Computed values

According to PBE, tetragonal CoFeTaSc (110) in P4mm, No. 99 (thickness t = 4.3 Å) has a density of states N(E) averaged over approximately E_F ± 0.2 eV of 1.103 states/eV per atom and a maximum local spin moment of 1.194 μB.

At the PBEsol level, a nanosheet of GaSe shows an electron affinity χ of 3.8 eV.

According to PBE, the Al_Ge defect (site 2 of 2) in monoclinic GeSi2N4 in Pm, No. 6 (site fraction 1/4) (remark: doubtful: it includes the strain energy of another functional's geometry) has a substitutional energy of -1.6 eV.

According to PBEsol, a neutral Al vacancy in NiAs-type AlAs in P63/mmc (72-atom cell) (remark: doubtful) has a density of states N(E) averaged over approximately E_F ± 0.4 eV of 0.284 states/eV per atom.

At the PET-MAD-S 1.6 (machine-learned potential) level, the V_P⁰ defect in hexagonal MoNiP2 in P6_3/mmc, No. 194 (32-atom supercell, elemental reference states) shows a formation energy E_f of 2.0 eV.

At the PBE level, the As_Si defect in orthorhombic IrSi (site fraction 1/16) shows a lattice parameter a of 5.551 Å, a lattice parameter b of 3.370 Å, a c-axis length of 6.245 Å, a mean dopant-site bond length (CN = 8) of 2.626 Å and a volumetric strain based on volume per atom of 1.336 %.

According to PBE+D3(BJ), InAs has a V/N of 29 Å3/atom. In the lab, it shows a volume of 27.79 Å³/atom (diffraction).

According to HSE06@PBE, a (110)-oriented film of SnZnSb2 (roughly 9 Å in thickness, outermost Sb sites occupied by As) has an ionization potential (IP) of 5.0 eV.